[r2SCAN+U] monoclinic La2CuMnO6 (lanthanum copper manganese oxide) (C2/m): mean atomic volume = 12 Å3/atom
[DFT-r2SCAN] tetragonal CaNiSn3 intermetallic (I4mm): mean atomic volume = 24 Å3/atom
[DFT-r2SCAN] cubic Cs2TlPdF6 (cesium thallium palladium fluoride) (Fm-3m): mean atomic volume = 20 Å3/atom
[r2SCAN+rVV10] C22H18N4O2S2 (P-1): mean atomic volume = 10 Å3/atom; vs measured: volume = 10.63 Å³/atom (273 K, diffraction)
[r2SCAN+rVV10] trigonal InHfTe2 (indium hafnium telluride) (P-3m1): mean atomic volume = 29 Å3/atom
[DFT-r2SCAN] sigma-phase AlTa2: mean atomic volume = 17 Å3/atom
[DFT-r2SCAN] monoclinic W2Ti4Ge3C3 (C2/c): mean atomic volume = 13 Å3/atom
[DFT-r2SCAN] triclinic Ti5La4Te3O24 (P1): mean atomic volume = 13 Å3/atom
[DFT-r2SCAN] monoclinic CeNd2PmN4 (cerium neodymium promethium nitride) (P2/m): mean atomic volume = 17 Å3/atom
[DFT-r2SCAN] orthorhombic Sc6Ni2Pt intermetallic (Immm): mean atomic volume = 19 Å3/atom
[r2SCAN+rVV10] monoclinic CsCeTiS4 (cesium cerium titanium sulfide) (P21/m): mean atomic volume = 29 Å3/atom
[DFT-r2SCAN] monoclinic Ti2W3Si4 (titanium tungsten silicide) (P21/c): mean atomic volume = 15 Å3/atom
[DFT-r2SCAN] tetragonal Sc2Ni3P4 (scandium nickel phosphide) (P-4m2): mean atomic volume = 14 Å3/atom
[DFT-r2SCAN] orthorhombic BaCa3Ga2 intermetallic (Cmmm): mean atomic volume = 37 Å3/atom
[r2SCAN+rVV10] cubic Cs2PaUS6 (cesium protactinium uranium sulfide) (Fm-3m): mean atomic volume = 29 Å3/atom
[DFT-r2SCAN] VRuPt2 (P4/mmm): mean atomic volume = 14 Å3/atom